Computed values

TASK gives Mg3STe2 (#9) (+1.5% (001) biaxial strain) a calculated band-gap energy of 4.12 eV. r2SCAN+rVV10 predicts that HfMoSe2Te2 (#187) (keeping the TiMoSe2Te2 lattice) has a calculated band-gap energy of 0.00 eV. HSE03 predicts that Cd3HgTe4 (#6) has a calculated band-gap energy of 0.88 eV. As measured, Cd0.75Hg0.25Te (alloy, F-43m) has an optical gap of 1.03 eV (film, electrodeposited, annealed at 300 C, optical absorption). r2SCAN+rVV10 gives Br4CrRb2 (#139) (keeping the Rb2CrCl4 lattice) a calculated band-gap energy of 0.00 eV. HSE06 hybrid DFT predicts that Sr2SnO4 (strontium orthostannate) (#64) (biaxially strained by -3% in the (100) plane, cell otherwise fixed) has a calculated band-gap energy of 5.26 eV. Measurements on unstrained Sr2SnO4 (Cmce) find an optical gap of 4.6 eV (roughly, at an unstated temperature, by optical absorption). GW (G0W0@r2SCAN) predicts that CaCd2Cs2S4 (#12) has a calculated band-gap energy of 3.53 eV. DD-RSH-CAM gives BaCs2Mg2S4 (#12) a calculated band-gap energy of 4.60 eV. HSE06 hybrid DFT gives Mg3BN3 (magnesium boron nitride) (#123) (uniaxial strain ε = +1.2% along [001]) a calculated band-gap energy of 1.33 eV. PBE0-1/3 gives NaTaSe2 (P-6m2) a calculated band-gap energy of 1.78 eV. DFT (PBEsol) predicts that NiPt2Ru3 (#123) (+1.5% (100) biaxial strain) has a calculated band-gap energy of 0.00 eV. MN15-L gives BeHgMg2Se4 (#160) (keeping the BeHgMg2S4 lattice) a calculated band-gap energy of 1.84 eV. HSE06 hybrid DFT gives CHf2N3V2 (#25) a calculated band-gap energy of 0.00 eV. vdW-DF3-opt2 gives CuSr2Zn (#160) (uniaxial strain ε = +3.6% along [11-20]) a calculated band-gap energy of 0.00 eV. HSE06 hybrid DFT predicts that MgCdZnS3 (R3m) (-1% uniaxial strain along [11-20]) has a calculated band-gap energy of 2.86 eV. HSE06 hybrid DFT predicts that CoIr3Sb4Te4 (#146) (+2.4% (0001) biaxial strain) has a calculated band-gap energy of 1.10 eV. HSE06 hybrid DFT predicts that BeCN2 (#122) (at 6 GPa) has a calculated band-gap energy of 5.65 eV. HSE06 hybrid DFT gives Al4AsP3 (#115) a calculated band-gap energy of 2.08 eV. SG4 predicts that CdPSb (#1) (remark: doubtful: the gap is so narrow that the bands may be crossed or inverted) has a calculated band-gap energy of 0.09 eV. DFT-LDA predicts that TaAs2 (tantalum diarsenide) (#181) has a calculated band-gap energy of 0.00 eV. HSE06 hybrid DFT predicts that Al2SrTe4 (#97) has a calculated band-gap energy of 2.21 eV. PBE0 predicts that In2SSe2 (#9) has a calculated band-gap energy of 2.60 eV. r2SCAN meta-GGA predicts that GaAlN2 (R3m) (+2% biaxial strain in the (10-10) plane) has a calculated band-gap energy of 2.71 eV. HISS gives AgAlGeO4 (#82) a calculated band-gap energy of 4.40 eV. HSE06 hybrid DFT gives Cs2AuI (R-3m) a calculated band-gap energy of 3.53 eV.